crystal	symmetry	case	functional	remark	theoretical lowest direct bandgap [eV]	experiment
rhombohedral AgLiSb2O6	R32	-	HSE06@PBE	doubtful: the step to a band edge, which was taken from another method's bands, may not hold here	1.361	-
tetragonal ordered Ba0.5Sr0.25Ca0.25TiO3	I4/mmm	-	PBE	-	1.940	-
trigonal GeSc4Te7	P-3m1	-	PBE0	-	2.422	-
orthorhombic MgSrF4	Cmc2_1	-	HSE06@PBE	-	8.892	-
beta-V2Zn2O7	-	-2.4% strain applied along the [100] axis	r²SCAN	-	2.407	-
trigonal Mg3As2	P-3m1	with the lattice vectors of Mg3Sb2	PBE0	-	1.323	unstrained Mg3As2 (cubic, Ia-3): band gap 2.6 eV
trigonal Se	P3_121	-	LDA	-	0.422	smallest direct gap 1.95 eV (at an unstated temperature)
pyrite-type ZnSe2	Pa-3	-	SCAN	-	1.241	-
rhombohedral Pt3InAgO8	R3m	-	PBE	-	0.770	-
monoclinic ordered Sn0.5Ge0.5S0.25Se0.5Te0.25	Pm	at a pressure of 4.5 GPa	rev-vdW-DF2	doubtful: the gap is so narrow that the bands may be crossed or inverted	0.172	-
hexagonal Ga3PAs2	P6_3mc	(10-10) biaxial strain, ε = +0.8%	HSE06@PBE	-	1.479	-
orthorhombic ordered WS0.5Se1.5	Pmn2_1	-	LDA	-	1.188	-
LaOCl	P4/nmm	on the lattice of YOCl	HSE06	-	5.025	-
monoclinic ordered Sn0.125Si0.875	Pm	(100) biaxial strain, ε = +1.5%	HSE03	-	0.477	-
monoclinic ordered Zn0.5Cd0.5Bi2Se4	C2	-	PBE	-	0.401	-
ZrGeO4	I-4m2	+4.5% biaxial strain in the (110) plane, other dimensions held	HSEsol	-	4.265	-
Sb2Te3	-	sheet, +4% uniaxial strain in its plane, at right angles to a shortest lattice vector	r²SCAN+D4	-	0.952	-
Ge3Si	Cm	-1.5% biaxial strain in the (001) plane	PBEsol	-	0.333	-
rhombohedral Nb2LiAgO6	R3	-	PBEsol0	-	4.219	-
ideal beta-cristobalite SiO2	-	-2.4% strain applied along the [001] axis	r²SCAN+rVV10	-	5.763	unstrained SiO2 (P42/mnm): optical gap 8.75 eV (single crystal, 290 K, optical absorption threshold)
hexagonal ordered W0.5Mo0.5SSe	P-6m2	at a pressure of 4 GPa	PBE0	-	1.956	W0.5Mo0.5SSe (alloy, P63/mmc): optical gap 1.74 eV (nanostructure, UV-Vis absorbance)
tetragonal WO3	P4/nmm	[001]–[110] shear strain: +3%	HSE06@PBE	-	2.182	unstrained WO3 (P21/c): smallest direct gap 3.5 eV (direct optical gap, photoelectrochemical)
rhombohedral NbKO3	R3m	-0.8% strain applied along the [11-20] axis	r²SCAN	-	3.615	-
rhombohedral ordered ScIn0.5Al0.5O3	R3	-	AM05	-	3.889	-